## monoclinic Ti2NbCo6Pt3 (Pm), Ni_Pt defect (next to 8 Co, 2 Nb and 2 Ti), 1 of 6 replaced
DFT-r2SCAN results
density of states N(E) averaged over approximately EF ± 0.4 eV: 0.497 states/eV per atom
spin polarisation near the Fermi level: -77.88 %
net spin magnetic moment per cell: 9.118 μ_B
largest local magnetic moment (spin contribution): 1.417 μ_B

## hexagonal MgRuAs (P-62m), neutral V_Ru defect, calculated in a cell of 54 atoms
DFT-PBEsol results
density of states N(E) averaged over approximately EF ± 0.4 eV: 0.510 states/eV per atom

## orthorhombic Sc2Ga5Al (Pbam), neutral Al_i defect, calculated in a cell of 32 atoms
DFT-HSE06 results
density of states N(E) averaged over approximately EF ± 0.4 eV: 0.342 states/eV per atom

## trigonal TaPt2Se6 (P-3m1), substitutional vanadium impurity at the Ta site, 1 of 4 replaced
r2SCAN+D3(BJ) results
density of states N(E) averaged over approximately EF ± 0.4 eV: 0.203 states/eV per atom
spin polarisation near the Fermi level: 19.60 %
net spin magnetic moment per cell: 2.899 μ_B
largest local magnetic moment (spin contribution): 2.245 μ_B

## cubic Ir7Pt (Fm-3m), neutral Pt_Ir defect (next to 10 Ir and 2 Pt), calculated in a cell of 32 atoms
DFT-PBEsol results
density of states N(E) averaged over approximately EF ± 0.4 eV: 1.069 states/eV per atom

## CaY2InN (P4/mmm), Hf substituting for Ca, 16.7% Hf
AM05 results
density of states N(E) averaged over approximately EF ± 0.4 eV: 0.305 states/eV per atom

## tetragonal ScIr2In (P4/mmm), neutral V_In defect, calculated in a cell of 32 atoms
r2SCAN+SOC results
density of states N(E) averaged over approximately EF ± 0.4 eV: 0.418 states/eV per atom

## AlB2-type chromium diboride (P6/mmm)
optB88-vdW results
density of states N(E) averaged over approximately EF ± 0.4 eV: 0.668 states/eV per atom
spin polarisation near the Fermi level: 43.74 %
largest local magnetic moment (spin contribution): 1.402 μ_B
observed: ordered moment 0.5 μB (for Cr, in a cycloidal order, by neutron scattering, on a very thin sample)

## CaLa3Fe4O12 (Pm), neutral O vacancy (site 2 of 8), 40-atom cell
DFT-r2SCAN results
density of states N(E) averaged over approximately EF ± 0.4 eV: 0.238 states/eV per atom
spin polarisation near the Fermi level: -20.56 %
net spin magnetic moment per cell: 37.41 μ_B
largest local magnetic moment (spin contribution): 3.952 μ_B

## tetragonal Mg3HfZr12 (P4/mmm)
OFR2 results
density of states N(E) averaged over approximately EF ± 0.4 eV: 1.129 states/eV per atom

## cubic MgCo (Fd-3m), neutral V_Mg defect, calculated in a cell of 24 atoms
TM results
remark: doubtful: the cells may differ in a second way, such as a distortion that only some of them made, so their differences needn't come from the stated change
density of states N(E) averaged over approximately EF ± 0.4 eV: 0.881 states/eV per atom
spin polarisation near the Fermi level: -49.06 %

## tetragonal Ca3HfPd4 (P4/mmm), neutral V_Pd defect (8-fold site), calculated in a cell of 32 atoms
DFT (LDA) results
remark: doubtful
density of states N(E) averaged over approximately EF ± 0.4 eV: 0.525 states/eV per atom

## Cu5SbAs2Se8 (P1), middle pair
optPBE-vdW results
density of states N(E) averaged over approximately EF ± 0.4 eV: 0.454 states/eV per atom

## orthorhombic Sc3In5 (Cmmm), Al_In defect (site 3 of 3), 1 of 20 replaced
DFT (LDA) results
density of states N(E) averaged over approximately EF ± 0.4 eV: 0.653 states/eV per atom

## cubic Ti3Sn (Pm-3m), As_Sn defect, 1 of 8 replaced
DFT-PBEsol results
density of states N(E) averaged over approximately EF ± 0.4 eV: 1.399 states/eV per atom

## tetragonal AgNi5Te8 (I-4m2), neutral V_Ni defect (4-fold site), calculated in a cell of 28 atoms
optB86b-vdW results
density of states N(E) averaged over approximately EF ± 0.4 eV: 0.633 states/eV per atom